DFT results

Cs₂ThSe₃ (space group C2/m) by r2SCAN+rVV10 => nearest neighbours (Th–Se) 2.94 Å, nearest neighbours (Cs–Se) 3.40 Å
C₂H₄CdIN₅ (space group P2₁/c) by r2SCAN+rVV10 => volume 13.4 Å³/atom [lab value: volume 13.88 Å³/atom (293 K, diffraction)]